| Crystal | Space group | Case | Theory | Remark | Result | expt. |
|---|---|---|---|---|---|---|
| C$_3$GeSi$_3$Sn | Pm, monoclinic | -2.4% biaxial strain in the (010) plane | LDA | - | computed band gap E$_g$ 0.00 eV | - |
| niobium zirconium nitride (Nb$_2$Zr$_3$N$_5$) | R$\bar{3}$m, rhombohedral | - | PBE | - | electronic DOS in a window of about ±0.2 eV centered on the Fermi energy 0.389 states/eV per atom | - |
| BaHfO$_6$SrTi | P4$_2$/mmc, tetragonal | - | PBEsol | without LO-TO splitting | highest-frequency Γ mode without LO–TO splitting 849 cm^-1 | - |
| t-HfO$_2$ | - | at 8 GPa | PET-MAD-S 1.6 (machine-learned potential) | without LO-TO splitting | highest-frequency Γ mode without LO–TO splitting 706 cm^-1 | HfO2 (monoclinic, P21/c) at ambient pressure: highest zone-centre phonon 774 cm⁻¹ (highest Raman-active mode, Raman spectroscopy) |
| scandium lead niobium oxide (ScPb$_2$NbO$_6$) | Pmm2, orthorhombic | -1.5% biaxial strain in the (010) plane | PBE | - | computed E$_g$^dir 2.429 eV | unstrained ScPb2NbO6 (alloy, Pm-3m): band gap 3.2 eV (optical absorption edge) |
| CoNi$_7$Al$_8$ intermetallic | Pmmm, orthorhombic | -1% biaxial strain in the (001) plane | PBE | - | cell length a 2.883 angstrom; cell parameter along the b axis 5.674 angstrom; lattice constant c 11.72 angstrom; density 5.940 g cm⁻³; average nearest-neighbor distance 2.493 angstrom; d$_{min}$(Ni–first shell) 2.492 angstrom | - |
| SiC | P63/mmc | +2% uniaxial strain along [11-20], other dimensions held | CHGNet 0.3.0 (machine-learned potential) | without LO-TO splitting | highest-frequency Γ mode without LO–TO splitting 666 cm^-1 | unstrained SiC (3-layer polytype, F-43m): highest zone-centre phonon 795 cm⁻¹ (Raman) |
| MgZnO2 | P3m1 | -1.2% biaxial strain in the (0001) plane | PBEsol | - | directionally averaged hole effective mass (harmonic mean) 0.805 mₑ; energy relative to the unstrained structure 2.913 meV/atom; mean in-plane stress σ$_∥$ (positive = tensile) -3.105 GPa | - |
| indium gallium magnesium oxide (InGaMgO$_4$) | R3m, rhombohedral | - | PBEsol | - | volume per atom 11.6 A^3/atom | - |
| tantalum tungsten molybdenum sulfide (TaW$_2$MoS$_8$) | Pmm2, orthorhombic | - | PBE | - | computed band gap E$_g$ 0.00 eV | - |
| AuCu2 | I4/mmm | +1% uniaxial strain along [110] | PET-MAD-S 1.6 (machine-learned potential) | - | volume per atom 13.6 A^3/atom | - |
| zirconium tin telluride (ZrSnTe$_4$) | - | freestanding sheet, +0.8% biaxial strain in its plane | PBEsol | - | energy relative to the unstrained structure 1.021 meV/atom; avg. in-plane σ$_{2D}$ (tension > 0) 0.447 N/m | - |
| tetragonal BaTiO3 | P4mm | on the lattice of PbTiO3 | GW (G₀W₀@PBE) | - | computed band gap E$_g$ 3.49 eV | BaTiO3 (P4mm): band gap 3.3 eV (n-type) |
| tungsten titanium selenide (WTi$_2$Se$_6$) | C2/m, monoclinic | - | GFN1-xTB (tight binding) | doubtful: it relaxed to a cell whose proportions differ from the given one's by over 8% | bulk modulus B 46 GPa | - |
| magnesium manganese telluride (MgMn$_2$Te$_3$) | P$\bar{3}$m1, trigonal | on the lattice of CdMn2Te3 | HSEsol | - | magnetic moment per atom 0.00 μ_B/atom | - |
| stannite-type Cu$_2$Se$_4$SnZn | - | -0.8% biaxial strain in the (001) plane | PET-MAD-S 1.6 (machine-learned potential) | - | volume per atom 23.0 A^3/atom | unstrained Cu2Se4SnZn (I-42m): volume 22.93 Å³/atom (diffraction) |
| InGaAl2N4 | I-4 | +2.4% uniaxial strain along [100], other dimensions held | r²SCAN+D3(BJ)-ATM | - | lowest q = 0 optical phonon frequency ν$_{opt}$ (minus sign if imaginary) 182.2 cm^-1; average high-frequency dielectric constant 5.254; directionally averaged long-wavelength refractive index 2.292 | - |
| Cd$_2$O$_6$SiTi | Fm$\bar{3}$m, cubic | - | r²SCAN | - | conduction-band effective mass 0.25 mₑ | - |
| Ga5P2As2Sb | Cm | +2% biaxial strain in the (001) plane, other dimensions held | PBEsol | - | average nearest-neighbor distance 2.432 angstrom; d$_{min}$(P–first shell) 2.374 angstrom; distance from P to its farthest first-shell neighbor 2.432 angstrom | - |
| hafnium tin sulfide (HfSnS$_4$) | Cmmm, orthorhombic | - | MACE-MPA-0 (machine-learned potential) | - | volume per atom 23.0 A^3/atom | - |
| K | Im$\bar{3}$m, cubic | - | revPBE | - | electronic DOS in a window of about ±0.2 eV centered on the Fermi energy 0.771 states/eV per atom; average electron speed at the Fermi level 8.295 10⁵ m/s; direction-averaged Drude plasma frequency 4.027 eV; direction-averaged ρλ 23.58 10⁻¹⁶ Ω m² | plasma energy 3.84 eV (300 K, extrapolated from infrared, Drude fit from infrared) |
| ordered WS$_{0.75}$Se$_{1.25}$ | P3m1, trigonal | P3m1 order with 25% unlike pairs | PBE+D3(BJ) | - | density 8.978 g cm⁻³; average nearest-neighbor distance 2.483 angstrom; cell length a 3.231 angstrom; lattice constant c 25.09 angstrom | - |
| Sr2YSbO6 | I4/m | - | MACE-MPA-0 (machine-learned potential) | - | volume per atom 14.5 A^3/atom | - |
| wurtzite AlN | P63mc | at 3 GPa | PBE | - | directionally averaged hole effective mass (harmonic mean) 0.659 mₑ | - |
| rock-salt ClLi | Fm$\bar{3}$m, cubic | - | PBEsol | - | volume per atom 16.2 A^3/atom | volume 17.00 Å³/atom (diffraction) |
| CuTi intermetallic | Pm$\bar{3}$m, cubic | on the lattice of CuZr | revPBE | doubtful | magnetic moment per atom 0.49 μ_B/atom | - |
| potassium lanthanum iridium oxide (KLaIrO$_4$) | I4mm, tetragonal | - | vdW-DF-cx | - | formation energy from the elements -2.08 eV per atom | - |
| AuAgAl | R3m | - | r²SCAN | - | formation energy from the elements -0.13 eV per atom | - |
| lithium zinc aluminum antimonide (Li$_2$Zn$_2$AlSb) | R3m, rhombohedral | - | LDA | - | density 4.615 g cm⁻³; average nearest-neighbor distance 2.619 angstrom; cell length a 4.351 angstrom; lattice constant c 19.32 angstrom; average of the 11 shortest interatomic distances from the Al site 2.788 angstrom | - |
| MnTe | Fm-3m | no spin | PBEsol | - | electronic DOS in a window of about ±0.4 eV centered on the Fermi energy 2.501 states/eV per atom; energy difference ΔE with respect to the ferromagnetically initialised state 1197 meV per Mn atom | - |
| fcc Mg | - | - | r²SCAN | - | bulk modulus B 40 GPa | Mg (P63/mmc): bulk modulus 35.4 GPa (300 K) |
| SrAl2ZrO6 | R32 | - | r²SCAN | - | volume per atom 10.2 A^3/atom | - |